Sr3ZnO4 (Pm-3m) by rigid-ion Morse (force field) => V/N 16 Å3/atom
LiTaO3 (R-3c) by DFT-PBE => V/N 11 Å3/atom [experiment: LiTaO3 (R3c): volume = 10.57 Å³/atom (293 K, diffraction)]
YbHfWO6 (P4mm) by PET-OMat-S (machine-learned potential) => lowest q = 0 optical phonon frequency ν_opt (minus sign if imaginary) -95.06 cm-1
Ti4NiP (P4/mcc), (100)-plane biaxial strain: +0.75% by DFT-PBEsol (remark: doubtful) => average in-plane stress (tensile positive) 1.511 GPa
InBN2 (R3m) by PW91 => calculated energy band gap 0.8 eV
MgZn2Se3 (Pmm2) by DFT-PBE => V/N 25 Å3/atom
Mg8Cr2Ir15 (C2/m) by DFT-PBE => V/N 16 Å3/atom
Ba3Si4 (P42/mnm), -0.75% biaxial strain in the (110) plane by DFT-PBEsol => a 8.396 Å, c 11.71 Å, mass density 4.218 g/cm3, nearest-neighbor distance averaged over all atoms 2.805 Å, min. Si–1NN distance 2.410 Å, largest Si–ligand distance in the first coordination shell 2.443 Å [experiment: unstrained Ba3Si4 (P42/mnm): a = 8.523, c = 11.832 Å]